At the DFT-PBEsol level, a (110)-oriented surface of ordered Sc0.5Al0.5N [P4/mmm, tetragonal] (thickness t = 12.9 Å) shows a calculated VBM–CBM gap of 1.15 eV.

According to rVV10, a slab model of the (101) surface of RbInTe2 (rubidium indium telluride) (approximately 8 Å thick) has a calculated VBM–CBM gap of 1.31 eV.

According to HSE06@PBE, NaBiF6 (sodium bismuth fluoride) [Fm-3m, cubic] has a calculated VBM–CBM gap of 5.23 eV.

According to DFT-r2SCAN, B2 RuTi [Pm-3m] has a calculated VBM–CBM gap of 0.00 eV. In the lab, RuTi (Pm-3m) shows a band gap of 0 eV (B2, a metal, no gap).

At the HSE06@PBE level, a sheet of Hg3AsSe3SI [P63mc] (1 layer) shows a calculated VBM–CBM gap of 2.69 eV.

According to DFT-PBE, a (110)-oriented surface of rock-salt PbS (thickness t = 8.5 Å) has a calculated VBM–CBM gap of 1.41 eV. Measurements on bulk PbS (Fm-3m) find a band gap of 0.42 eV (300 K).

At the HSE06@PBE level, the (11-20) surface of HfSiC2 [P3m1] (6.7 Å film) shows a calculated VBM–CBM gap of 1.93 eV.

At the DFT-PBEsol level, TiSi2 (titanium silicide) [P21/m, monoclinic] shows a calculated VBM–CBM gap of 0.00 eV. As measured, TiSi2 (ε) has a band gap of 0 eV (metallic, no gap).

According to HSEsol, a (11-20)-oriented surface of NaYbS2 (sodium ytterbium sulfide) [R-3m, rhombohedral] (thickness t = 7.8 Å) (remark: 4f levels left out) has a calculated VBM–CBM gap of 3.54 eV. Measurements on bulk NaYbS2 (R-3m) find a band gap of 2.7 eV (optical absorption).

According to revPBE, ordered Hf0.5Zr2.5N4 [R-3m, rhombohedral] has a calculated VBM–CBM gap of 0.66 eV.

At the DFT-PBEsol level, Ga2Al2Sb3As [Fmm2] shows a calculated VBM–CBM gap of 0.28 eV.

According to DFT-PBEsol, the (110) surface of ZrPtSi [F-43m] (6.4 Å film) has a calculated VBM–CBM gap of 0.00 eV.